Calculated properties

Ti3Pd5 (P4/mmm), ε_biax = -0.8% in the (110) plane / DFT-PBEsol (remark: without LO-TO splitting) / highest-frequency Γ mode without LO–TO splitting 273 cm⁻¹
Be2PbSiP4 (I-4) / DFT-PBEsol / elastic constant C33 132.2 GPa / elastic constant C44 64.20 GPa / Hill-averaged Poisson ratio 0.237 / vL (polycrystal) 5.971 km/s / transverse sound velocity vt of the polycrystalline aggregate 3.507 km/s / Debye temperature from elastic constants 438.8 K
CaLaZn4 (F-43m) / DFT-PBEsol / bulk resistivity at room temperature 28.6 μΩ-cm
D019 YMg3 (P63/mmc) / hybrid DFT (HSE06) (remark: doubtful: it includes the strain energy of another functional's geometry) / formation enthalpy -0.10 eV atom⁻¹
TiIn3 (I4/mmm) / r2SCAN+D3(BJ) / V/N 20.6 Å³ per atom
MnSi4 (Im-3m) / hybrid DFT (HSE06) / calculated Eg 0.00 eV
ZrGeO4 (I41/a), external pressure of 5 GPa / HSE06@PBE / calculated minimum vertical band gap 6.206 eV
BP (P63/mmc) / vdW-DF3-opt2 / V/N 10.4 Å³ per atom [experiment: BP (F-43m): volume 11.77 Å³/atom (diffraction)]
AgCu2Sn (Amm2) / PET-OMat-S (machine-learned potential) / formation enthalpy 0.05 eV atom⁻¹
GaSnIO6 (P312) / r2SCAN+rVV10 / V/N 13.3 Å³ per atom
ordered Cd0.5Hg0.5S0.25Se0.75 (P3m1) / DFT-PBEsol / softest optical mode frequency at q = 0 (negative if unstable) 20.26 cm⁻¹ / κl,avg (300 K) 1.230 W/m-K / κL perpendicular to c at 300 K 1.414 W/m-K / phonon thermal conductivity along the c-axis at 300 K 0.861 W/m-K / average lattice thermal conductivity of the isotopically pure crystal at 300 K 1.240 W/m-K
ReMo2S5Te (Cm) / optB86b-vdW / DOS near EF (about ±0.4 eV) 0.501 states/eV per atom